When Al2 La1 O6 Y1 (#164) is calculated with r2SCANh, the calculated band gap E_g is 4.84 eV.

We ran PW91 on Pb2 Si2 Sr1 (#164) and found that its volume per atom is 29.7 A^3/atom.

When Hf1 Mo1 Nb2 Si4 (#47) (at 10 gigapascals) is calculated with DFT-PBEsol, the lattice parameter along the a axis is 3.493 Å, the lattice parameter b is 4.512 Å, the unit-cell edge length c is 7.447 Å, the mass density is 8.101 g cm⁻³ and the mean nearest-neighbor separation is 2.536 Å.

When zinc telluride is calculated with DFT-PBEsol (remark: without LO-TO splitting), the highest Γ-point phonon frequency is 182 cm-1. As measured, ZnTe (F-43m) has a highest zone-centre phonon of 176.8 cm⁻¹ (inelastic neutron scattering at room temperature).

We ran DFT-PBEsol on Ag2 Cu1 Sn1 (#11) (ε_[001] = +1%, uniaxial) and found that its longest Cu–neighbour distance in the first coordination sphere is 3.056 Å and its average strain perpendicular to the loading direction is -0.405 %.

When O6 Si1 Ti2 (#5) (ε_[001] = -3%, uniaxial) is calculated with DFT-PBEsol (remark: doubtful), the average electron effective mass is 1.81 mₑ.

When Cd1 Hg1 Se2 (#156) is calculated with PET-MAD-S 1.6 (machine-learned potential), the min. optical phonon freq. at Γ (imag. as negative) is 31.05 cm-1.

When orthorhombic germanium(II) sulfide (#62) is calculated with rev-vdW-DF2, the volume per atom is 20.9 A^3/atom. In experiments on it, the volume is 20.48 Å³/atom (diffraction).

We ran DFT-PBEsol on Ge1 Sb2 Se2 Te2 (#166) (ε_biax = +3% in the (0001) plane) and found that its calculated band gap E_g is 0.00 eV.

When Mg1 Pb4 S1 Se4 (#107) (ε_biax = +0.8% in the (110) plane) is calculated with MACE-MPA-0 (machine-learned potential), the strain energy per atom is 1.045 meV atom⁻¹ and the ⟨σ_∥⟩ (tension positive) is 0.716 GPa.

When Al3 As2 Ga2 P3 (#160) is calculated with PET-OMat-S (machine-learned potential), the volume per atom is 21.9 A^3/atom.

When hexagonal CsFeF3 (P63/mmc) is calculated with PBE+U, the volume per atom is 17.0 A^3/atom. As measured, it has a volume of 16.31 Å³/atom (diffraction).

When TiNi2Sb (P63/mmc) (on the lattice of HfNi2Sb) is calculated with DFT-r2SCAN, the electronic density of states near the Fermi level (within about 0.2 eV) is 0.786 states/eV per atom.

We ran DFT-PBE on α-trisilicon tetranitride (#159) and found that its average electron effective mass is 0.71 mₑ. Experiment gives Si3N4 (amorphous) an electron mass of 0.5 m_e (film, approximate value).

We ran DFT-PBEsol on Co3 Ge4 Ni1 (#146) (ε_biax = -1.6% in the (0001) plane) and found that its volume per atom is 11.8 A^3/atom.

When a nanosheet of lead monoxide (at the lattice parameters of SnO) is calculated with DFT-r2SCAN, the electron affinity (EA) is 1.56 eV.

When Mo1 Se4 W1 (#187) (ε_biax = +2.4% in the (0001) plane) is calculated with vdW-DF-cx, the calculated lowest direct bandgap is 1.114 eV. When unstrained Mo1 Se4 W1 (alloy, P63/mmc) is measured, the smallest direct gap is 1.56 eV (optical absorption at room temperature).

When Al2NP (Cm) is calculated with PBEsol+D3, the E_form is -0.84 eV/atom.

When Ta2WCo9 (R3m) is calculated with EAM (force field), the C44 is 50.75 GPa, the Poisson's ratio (Hill) is 0.395, the longitudinal sound velocity v_l (polycrystalline) is 4.762 km s⁻¹, the polycrystalline shear wave velocity is 1.983 km s⁻¹ and the Debye temperature Θ_D from the average sound velocity is 289.9 K.

When β-germanium(IV) nitride (initial structure: P63/m) is calculated with PET-OMAD-S (machine-learned potential), the E_form is -0.20 eV/atom. As measured, Ge3N4 (phase not stated) has a formation enthalpy of -15.1 kcal/mol (298 K).

When Sr2HfTiO6 (Amm2) (+2.4% uniaxial strain along [100]) is calculated with DFT-PBEsol, the strain energy per atom is 5.947 meV atom⁻¹ and the σ (uniaxial, tension positive) is 6.232 GPa.

We ran DFT-r2SCAN on Pd1 Si4 Ti1 Zr2 (#6) (ε_[001] = +4.5%, uniaxial) and found that its volume per atom is 16.5 A^3/atom.

When WSi3O8 (C2) (-2% uniaxial strain along [001]) is calculated with DFT-PBEsol, the lattice parameter along the a axis is 7.915 Å, the lattice parameter b is 6.244 Å, the unit-cell edge length c is 7.823 Å, the mass density is 3.404 g cm⁻³, the mean nearest-neighbor separation is 1.644 Å and the d_min(W–first shell) is 1.864 Å.

When cesium thallium trichloride (#225) (uniaxial ε_[110] = +2%, ε_⊥ = 0) is calculated with DFT-r2SCAN, the calculated lowest direct bandgap is 1.877 eV.

We ran rSCAN on As1 Ga2 In2 Sb3 (#6) (remark: doubtful: it includes the strain energy of another functional's geometry) and found that its E_form is -0.26 eV/atom.

We ran DFT (LDA) on 2H-copper(I) gallium oxide (#194) (ε_biax = +1% in the (112̄0) plane) and found that its lattice parameter along the a axis is 2.959 Å, its unit-cell edge length c is 11.43 Å, its mass density is 6.390 g cm⁻³, its mean nearest-neighbor separation is 1.874 Å, its d_min(Ga–first shell) is 1.976 Å and its longest Ga–neighbour distance in the first coordination sphere is 1.994 Å. In experiments on unstrained CuGaO2 (R-3m), the density is 6.034 g/cm³ (X-ray).

When Hg1 Mg1 S3 Zn1 (#156) (ε_biax = -0.8% in the (0001) plane) is calculated with DFT-PBEsol (remark: doubtful), the direction-averaged optical dielectric constant is 6.487 and the long-wavelength index of refraction (isotropic average) is 2.547.

We ran GW (G₀W₀@PBE) on CuAu-ordered GaAlN₂ ((110) in-plane biaxial strain of -1.5%, no out-of-plane cell relaxation) and found that its calculated lowest direct bandgap is 4.070 eV.

We ran DFT-r2SCAN on As1 Cl1 V1 (#156) and found that its electronic density of states near the Fermi level (within about 0.2 eV) is 0.479 states/eV per atom, its spin polarisation of the electronic states near the Fermi level is -1.92 % and its largest atomic spin magnetic moment is 1.014 μ_B.

When NbTi3O8 (P2/m) is calculated with DFT-r2SCAN, the mass density is 4.673 g cm⁻³, the mean nearest-neighbor separation is 1.971 Å, the lattice parameter along the a axis is 4.666 Å, the lattice parameter b is 2.973 Å, the unit-cell edge length c is 9.337 Å and the β angle of the conventional unit cell is 90.53 deg.

When C2 In1 Mg1 Mn6 (#225) (ferromagnetically ordered) is calculated with MS2, the magnetic moment per atom is 1.86 μB/atom.

When 15R-zinc(II) sulfide (ε_biax = -1% in the (0001) plane) is calculated with PET-OMAD-S (machine-learned potential), the volume per atom is 19.0 A^3/atom. In the lab, unstrained ZnS (15-layer polytype, R3m) shows a volume of 19.85 Å³/atom (diffraction).